Formula; Symmetry; System; Theory; Volume [Å³ per atom]; experiment
Cu; -; -; optB88-vdW; 12.2; volume 11.60 Å³/atom (diffraction)
CaCu2Si2; I4/mmm, tetragonal; at 6 GPa; PET-OMat-S (machine-learned potential); 15.4; CaCu2Si2 (I4/mmm) at ambient pressure: volume 16.32 Å³/atom (diffraction)
Cd5S2Se2Te; I-4m2, tetragonal; -; PBEsol; 27.9; -
BiInSb2S6; R3m, rhombohedral; at 2 GPa; PBE+D3(BJ); 22.7; -
Zn7S4Se3; R3m, rhombohedral; +0.8% biaxial strain in the (0001) plane; PBEsol; 20.8; -
cubic SrTiO3; Pm-3m; +1.6% biaxial strain in the (001) plane; SevenNet-l3i5 (machine-learned potential); 12.5; unstrained SrTiO3 (Pm-3m): volume 11.91 Å³/atom (diffraction)
ordered AlP0.5As0.5; P3m1, trigonal; -; MACE-MPA-0 (machine-learned potential); 22.1; -
ordered As2Se0.5S0.5; Pc, monoclinic; at 3 GPa; r2SCAN+D3(BJ); 20.1; -
B3 AlP; -; -; GFN1-xTB (tight binding); 21.5; -
rock-salt KCl; Fm-3m; -; PET-MAD-S 1.6 (machine-learned potential); 31.1; volume 31.15 Å³/atom (diffraction)
ordered Ga0.75Al0.25N; P3m1, trigonal; -1.2% biaxial strain in the (10-10) plane; PET-OMat-S (machine-learned potential); 11.3; -
ordered Hf0.25Zr0.75S2; I-42m, tetragonal; -; GFN1-xTB (tight binding); 21.0; -